Computed values

CuAu-ordered InGaSb₂, under biaxial strain of -1% in the (001) plane
functional: LDA
lattice constant a: 4.367 Å
lattice constant c: 6.302 Å
density: 5.915 g/cm³
mean distance to the nearest neighbour: 2.663 Å
shortest distance from Ga to its first shell of neighbours: 2.633 Å
longest distance from Ga to its first shell of neighbours: 2.633 Å

Zn3Ga2O6 (R3m), +2% biaxial strain in the (0001) plane
functional: PBE
lattice constant a: 3.304 Å
lattice constant c: 41.48 Å
density: 5.483 g/cm³
mean distance to the nearest neighbour: 1.995 Å
shortest distance from Ga to its first shell of neighbours: 1.908 Å
longest distance from Ga to its first shell of neighbours: 2.129 Å

In₅GaSe₅S (P3m1)
functional: PBE+D3(BJ)
lattice constant a: 3.973 Å
lattice constant c: 24.57 Å
density: 5.293 g/cm³
mean distance to the nearest neighbour: 2.613 Å
shortest distance from Se to its first shell of neighbours: 2.540 Å
longest distance from Se to its first shell of neighbours: 2.648 Å

Cu₄SbAs (P4mm), under biaxial strain of +1.5% in the (001) plane
functional: PBE
lattice constant a: 3.993 Å
lattice constant c: 5.959 Å
density: 7.882 g/cm³
mean distance to the nearest neighbour: 2.542 Å
shortest distance from Cu to its first shell of neighbours: 2.533 Å
longest distance from Cu to its first shell of neighbours: 2.825 Å

baddeleyite (ZrO₂), external pressure of 12 GPa
functional: PBEsol
lattice constant a: 4.964 Å
lattice constant b: 5.210 Å
lattice constant c: 5.027 Å
density: 6.344 g/cm³
mean distance to the nearest neighbour: 2.041 Å
shortest distance from O to its first shell of neighbours: 2.013 Å
expt.: ZrO2 (P21/c): a = 5.148, b = 5.203, c = 5.316 Å (on the paper's own axes); ZrO2 (monoclinic, P21/c) at ambient pressure: density = 5.89 g/cm³ (298 K)

Ti₃TaNb₄Ru₈ (P4mm), external pressure of 8 GPa
functional: r²SCAN
lattice constant a: 3.029 Å
lattice constant c: 25.83 Å
density: 10.54 g/cm³
mean distance to the nearest neighbour: 2.650 Å
shortest distance from Ru to its first shell of neighbours: 2.589 Å
longest distance from Ru to its first shell of neighbours: 3.344 Å

TaNbO₅ (Pmm2), -1% [001] uniaxial strain
functional: PBE
lattice constant a: 3.859 Å
lattice constant b: 13.10 Å
lattice constant c: 3.912 Å
density: 5.943 g/cm³
mean distance to the nearest neighbour: 1.896 Å
shortest distance from Ta to its first shell of neighbours: 1.875 Å

Sn2SSe (R-3m)
functional: PBEsol
lattice constant a: 4.137 Å
lattice constant c: 20.23 Å
density: 5.791 g/cm³
mean distance to the nearest neighbour: 2.903 Å

Cd₇NiO₈ (Cm)
functional: PBE+U
lattice constant a: 12.50 Å
lattice constant b: 7.358 Å
lattice constant c: 5.689 Å
β of the conventional cell: 90.10 °

MgZnSi₂N₄ (P2₁), -1.5% [001] uniaxial strain
functional: PBE
lattice constant a: 5.317 Å
lattice constant b: 5.075 Å
lattice constant c: 6.301 Å
density: 3.943 g/cm³
mean distance to the nearest neighbour: 1.827 Å
shortest distance from Si to its first shell of neighbours: 1.738 Å

In₂Ga₂PSb₃ (Amm2)
functional: PBEsol
lattice constant a: 4.356 Å
lattice constant b: 8.667 Å
lattice constant c: 12.36 Å
density: 5.447 g/cm³
mean distance to the nearest neighbour: 2.583 Å
shortest distance from In to its first shell of neighbours: 2.635 Å

Ta3SeI7 (P63mc), at 2 GPa
functional: PBE+D3(BJ)
lattice constant a: 7.443 Å
lattice constant c: 13.03 Å
density: 8.022 g/cm³
mean distance to the nearest neighbour: 2.719 Å
shortest distance from Ta to its first shell of neighbours: 2.535 Å
longest distance from Ta to its first shell of neighbours: 2.974 Å

InAlPAs (P3m1), under biaxial strain of +1% in the (0001) plane
functional: PBEsol
lattice constant a: 4.119 Å
lattice constant c: 6.661 Å
density: 4.202 g/cm³
mean distance to the nearest neighbour: 2.445 Å
shortest distance from In to its first shell of neighbours: 2.537 Å
longest distance from In to its first shell of neighbours: 2.638 Å

Mg₄GeSiO₈ (P3m1), under biaxial strain of -1.5% in the (0001) plane
functional: PBE
lattice constant a: 5.947 Å
lattice constant c: 4.933 Å
density: 3.582 g/cm³
mean distance to the nearest neighbour: 1.815 Å
shortest distance from Mg to its first shell of neighbours: 2.026 Å
longest distance from Mg to its first shell of neighbours: 2.237 Å

LiNi2InF8 (I422)
functional: PBE
lattice constant a: 5.196 Å
lattice constant c: 10.18 Å
density: 4.726 g/cm³
mean distance to the nearest neighbour: 2.011 Å

Ti₂Fe₄SnC (P4/mmm)
functional: PBEsol
lattice constant a: 3.977 Å
lattice constant c: 5.785 Å
density: 8.162 g/cm³
mean distance to the nearest neighbour: 2.419 Å
shortest distance from Sn to its first shell of neighbours: 2.548 Å
longest distance from Sn to its first shell of neighbours: 2.893 Å